| compound | space group | system | experimental value | functional | remark | result |
|---|---|---|---|---|---|---|
| GaAlAsSb | Pmm2 | - | - | GGA-PBEsol | without LO-TO splitting | highest phonon wavenumber at q = 0 (without LO–TO splitting) 343 cm⁻¹ |
| Ti4AuC2S | P-6m2 | on the lattice of V4AuC2S | - | OFR2 | - | electronic DOS in a window of about ±0.2 eV centered on the Fermi energy 0.612 states/eV per atom |
| orthorhombic Bi2Ag2SeSF4 | Amm2 | - | - | DFT-LDA | doubtful: it relaxed to a cell whose proportions differ from the given one's by over 8% | electron effective mass 0.41 mₑ |
| tetragonal ordered Si0.5Ge0.1Sn0.4 | I-4m2 | at p = 8 GPa | - | HSE | - | calculated electronic band gap 0.69 eV |
| tetragonal Zr-Rh-Hg compound Zr2RhHg | P4/mmm | - | - | r²SCAN | doubtful: it relaxed to a cell whose proportions differ from the given one's by over 8% | electronic DOS in a window of about ±0.2 eV centered on the Fermi energy 0.817 states/eV per atom; avg. Fermi velocity v_F 3.550 10⁵ m/s |
| cubic barium oxide BaO2 | Fm-3m | - | - | optPBE-vdW | doubtful: a missing or small moment may come from starting with too little spin, or none | electronic DOS in a window of about ±0.2 eV centered on the Fermi energy 3.184 states/eV per atom; avg. Fermi velocity v_F 1.083 10⁵ m/s; relative total energy (I4/mmm phase taken as zero) 804.7 meV/atom |
| tetragonal ordered ZnS0.5Se0.5 | P-4m2 | - | - | MACE-MPA-0+D3(BJ) (machine-learned potential) | - | relative total energy (R3m phase taken as zero) -1.67 meV/atom |
| tetragonal Ca-Mg-Ga-Al compound CaMgGa2Al | I-4m2 | - | - | r²SCAN+D3(BJ) | doubtful: it includes the strain energy of another functional's geometry | formation enthalpy -0.43 eV per atom |
| rhombohedral PbZrCaSrO6 | R3 | under uniaxial strain of +1.6% in the [1-100] direction | - | r²SCAN+rVV10 | - | calculated electronic band gap 2.94 eV |
| In5AlP4Sb2 | P3m1 | - | - | GAM | - | modulus of rigidity (Hill average) 27.06 GPa; modulus of elasticity (Hill average) 68.06 GPa; elastic stiffness c11 84.02 GPa; elastic stiffness c12 29.17 GPa; elastic stiffness c13 23.27 GPa; elastic stiffness c33 102.3 GPa |
| NaRbTa2S4 | P-3m1 | - | - | r²SCAN | - | calculated electronic band gap 0.81 eV |
| tetragonal strontium palladium phosphide SrPd2P4 | I4/mmm | - | - | HSE | without LO-TO splitting | highest phonon wavenumber at q = 0 (without LO–TO splitting) 542 cm⁻¹ |
| tetragonal ordered Mg0.5Hg0.5Se | I-42d | - | - | DFT-LDA | - | calculated lowest direct band-gap energy E_dir 0.622 eV |
| tetragonal MgK2GeO4 | I-4 | - | - | GGA-PBEsol | - | static dielectric constant κ 8.9 |
| tetragonal KGeO3 | P4mm | lattice fixed to that of KSnO3 | - | GGA-PBEsol | doubtful: the average over energy may be far from the value at the Fermi level itself, and can even change the other way | electronic DOS in a window of about ±0.2 eV centered on the Fermi energy 1.699 states/eV per atom |
| Sr2Mn2OTe2F2 | I4/mmm | - | - | vdW-DF2 | - | calculated electronic band gap 0.34 eV |
| tetragonal SbSeO | I4/mmm | lattice fixed to that of BiSeO | - | MACE-MPA-0 (machine-learned potential) | without LO-TO splitting | highest phonon wavenumber at q = 0 (without LO–TO splitting) 301 cm⁻¹ |
| rhombohedral sodium mercury fluoride Na3HgF6 | R3 | - | - | GGA-PBEsol | - | lowest q = 0 optical phonon frequency ν_opt (minus sign if imaginary) 52.44 cm⁻¹ |
| hexagonal Lu-Ni-Zn compound LuNiZn4 | P-6m2 | - | - | GGA-PBEsol | - | ρ(300 K) 23.7 μΩ·cm |
| Be5Zn | F-43m | - | - | HSE | without LO-TO splitting | highest phonon wavenumber at q = 0 (without LO–TO splitting) 869 cm⁻¹ |
| Nb6Cu3Ag | Amm2 | - | - | HSE | - | V/N 16.2 A^3/atom |
| rhombohedral lead tin sulfide Pb3SnS4 | R-3m | - | - | TPSSh | - | calculated lowest direct band-gap energy E_dir 0.501 eV |
| monoclinic potassium lithium hafnium selenide K2Li2HfSe4 | C2/m | - | - | SOGGA | - | formation enthalpy -1.27 eV per atom |
| Pd2B | C2/m | - | Pd2B (Pnnm): volume 12.47 Å³/atom (diffraction) | PET-OMat-S (machine-learned potential) | - | V/N 12.2 A^3/atom |